First-principles data

With DD-r2SCANH, we obtain for iridium at the hafnium position (Ir_Hf) in hafnon (HfSiO4) (sublattice concentration 1/8) a computed maximum bandgap in the neighbourhood of the Fermi energy of 3.434 eV, a computed energy of the lowest unoccupied state relative to the highest occupied state of 3.434 eV, a total spin magnetic moment of the cell of 1 μ_B and a largest atomic spin magnetic moment of 0.613 μ_B. When undoped HfSiO4 (amorphous) is measured, the band gap is 6.0 eV.
With HSE06+D3(BJ), we obtain for a neutral antimony vacancy defect (Vac_Sb) (site 1 of 6) in BiInSb6Te12 (P1, no. 1) (supercell of 40 atoms) a computed maximum bandgap in the neighbourhood of the Fermi energy of 0.320 eV and a computed energy of the lowest unoccupied state relative to the highest occupied state of 0.000 eV.
With DD-RSH-CAM, we obtain for aluminum at the germanium position (Al_Ge) in GeS2 (I-42d, no. 122) (x_Al = 10%) (remark: doubtful: the moment doesn't fit the electron count, so bands are partly filled on this k-mesh) a computed maximum bandgap in the neighbourhood of the Fermi energy of 3.688 eV, a computed energy of the lowest unoccupied state relative to the highest occupied state of 0.000 eV, a total spin magnetic moment of the cell of 0.750 μ_B and a largest atomic spin magnetic moment of 0.089 μ_B. Measurements on undoped GeS2 (amorphous) find an optical gap of 3.2 eV (298 K, approximate).
With HSE06, we obtain for fluorine at the oxygen position (F_O) (site 2 of 2) in Ca5CoO6 (calcium cobalt oxide) (C2/m, no. 12) (sublattice concentration 1/18) (remark: doubtful) a computed maximum bandgap in the neighbourhood of the Fermi energy of 1.179 eV.
Calculations on Te4O9 (R-3) with rVV10 yield a computed maximum bandgap in the neighbourhood of the Fermi energy of 1.977 eV and a computed energy of the lowest unoccupied state relative to the highest occupied state of 1.977 eV.
Calculations on silicon at the indium position (Si_In) (site 4 of 4) in ordered Sc0.2In0.8N (Cm, no. 8) (sublattice concentration 1/12) with HSE06 yield a computed maximum bandgap in the neighbourhood of the Fermi energy of 1.438 eV and a computed energy of the lowest unoccupied state relative to the highest occupied state of 0.000 eV.
With LDA, we obtain for RbAg3Te2 (rubidium silver telluride) (P-3m1, no. 164) a computed maximum bandgap in the neighbourhood of the Fermi energy of 1.751 eV and a computed energy of the lowest unoccupied state relative to the highest occupied state of 1.751 eV.
Calculations on boron at the carbon position (B_C) (next to 4 Si) in TiSi4C5 (Imm2, no. 44) (sublattice concentration 1/25) with r2SCAN+SOC yield a computed maximum bandgap in the neighbourhood of the Fermi energy of 1.087 eV and a computed energy of the lowest unoccupied state relative to the highest occupied state of 0.000 eV.
Calculations on antimony at the phosphorus position (Sb_P) (next to 1 Al and 3 Ga) in GaAl2PAs2 (P3m1, no. 156) (sublattice concentration 1/8) with HSE06 yield a computed maximum bandgap in the neighbourhood of the Fermi energy of 1.772 eV and a computed energy of the lowest unoccupied state relative to the highest occupied state of 1.772 eV.
With r2SCAN0, we obtain for a neutral Se interstitial in PbCd5S3Se3 (Cm) (36-atom cell) a computed maximum bandgap in the neighbourhood of the Fermi energy of 2.664 eV and a computed energy of the lowest unoccupied state relative to the highest occupied state of 2.664 eV.
With r2SCAN+D3(BJ)-ATM, we obtain for ordered In0.125Ga0.875P0.625As0.375 (Cm, no. 8) a computed maximum bandgap in the neighbourhood of the Fermi energy of 1.556 eV and a computed energy of the lowest unoccupied state relative to the highest occupied state of 1.556 eV.
With HSE06, we obtain for barium at the strontium position (Ba_Sr) in cubic perovskite CsSrF3 (sublattice concentration 1/8) a computed maximum bandgap in the neighbourhood of the Fermi energy of 7.842 eV and a computed energy of the lowest unoccupied state relative to the highest occupied state of 7.842 eV.
With HISS+SOC, we obtain for tellurium at the selenium position (Te_Se) (site 3 of 6) in HfPt4S4Se6 (Cm, no. 8) (sublattice concentration 1/12) a computed maximum bandgap in the neighbourhood of the Fermi energy of 1.093 eV and a computed energy of the lowest unoccupied state relative to the highest occupied state of 1.093 eV.
Calculations on wolframite-type GaTaO4 with M05 yield a computed maximum bandgap in the neighbourhood of the Fermi energy of 6.183 eV and a computed energy of the lowest unoccupied state relative to the highest occupied state of 6.183 eV. In the lab, it shows a band gap of 4.61 eV (powder, diffuse reflectance).
With PBEsol, we obtain for titanium at the tantalum position (Ti_Ta) in Tl3TaS4 (thallium tantalum sulfide) (I-43m, no. 217) (sublattice concentration 1/4) a computed maximum bandgap in the neighbourhood of the Fermi energy of 2.313 eV and a computed energy of the lowest unoccupied state relative to the highest occupied state of 0.000 eV. As measured, undoped Tl3TaS4 (I-43m) has a band gap of 2.7 eV (optical absorption edge).
With PBEsol+D3(BJ), we obtain for a neutral silver vacancy defect (Vac_Ag) in K2NaAg3C6N6 (P-31m, no. 162) (supercell of 36 atoms) a computed maximum bandgap in the neighbourhood of the Fermi energy of 2.178 eV and a computed energy of the lowest unoccupied state relative to the highest occupied state of 0.206 eV.
With revTPSS, we obtain for chlorine at the bromine position (Cl_Br) in CsBrF6 (R-3m, no. 166) (sublattice concentration 1/4) a computed maximum bandgap in the neighbourhood of the Fermi energy of 3.534 eV and a computed energy of the lowest unoccupied state relative to the highest occupied state of 3.534 eV.
Calculations on carbon at the nitrogen position (C_N) in Ga3AlN3P (R3m, no. 160) (sublattice concentration 1/12) with HISS (remark: doubtful) yield a computed maximum bandgap in the neighbourhood of the Fermi energy of 1.251 eV.
Calculations on a neutral O vacancy (next to 1 Cd, 1 Mg and 2 Sn) in Mg3CdSn2O8 (Imm2) (28-atom cell) with optB88-vdW yield a computed maximum bandgap in the neighbourhood of the Fermi energy of 1.357 eV and a computed energy of the lowest unoccupied state relative to the highest occupied state of 1.357 eV.
With HSE06, we obtain for YSc2Al3N6 (yttrium scandium aluminum nitride) (P-3m1, no. 164) a computed maximum bandgap in the neighbourhood of the Fermi energy of 1.029 eV and a computed energy of the lowest unoccupied state relative to the highest occupied state of 1.029 eV.
Calculations on sodium at the silicon position (Na_Si) in Zn2SiO4 (I-42d, no. 122) (sublattice concentration 1/6) with HSE06 yield a computed maximum bandgap in the neighbourhood of the Fermi energy of 2.108 eV, a computed energy of the lowest unoccupied state relative to the highest occupied state of 0.000 eV, a total spin magnetic moment of the cell of 3 μ_B and a largest atomic spin magnetic moment of 0.621 μ_B. Experimentally, undoped Zn2SiO4 (willemite, R-3) has a band gap of 5.4 eV.
Calculations on a neutral oxygen vacancy defect (Vac_O) (2-fold site) in ordered Ba0.5Sr0.5Ga2O4 (P-31m, no. 162) (supercell of 42 atoms) with HSE06 yield a computed maximum bandgap in the neighbourhood of the Fermi energy of 3.750 eV and a computed energy of the lowest unoccupied state relative to the highest occupied state of 3.750 eV.
Calculations on silicon at the arsenic position (Si_As) in FrK2As (francium potassium arsenide) (Fm-3m, no. 225) (sublattice concentration 1/8) with HSE06 (remark: doubtful) yield a computed maximum bandgap in the neighbourhood of the Fermi energy of 0.502 eV and a computed energy of the lowest unoccupied state relative to the highest occupied state of 0.502 eV.
Calculations on the neutral oxygen self-interstitial (O_i) in Cs2ZrO3 (cesium zirconium oxide) (Cmcm, no. 63) (supercell of 36 atoms) with HSE06 yield a computed maximum bandgap in the neighbourhood of the Fermi energy of 5.478 eV and a computed energy of the lowest unoccupied state relative to the highest occupied state of 5.478 eV.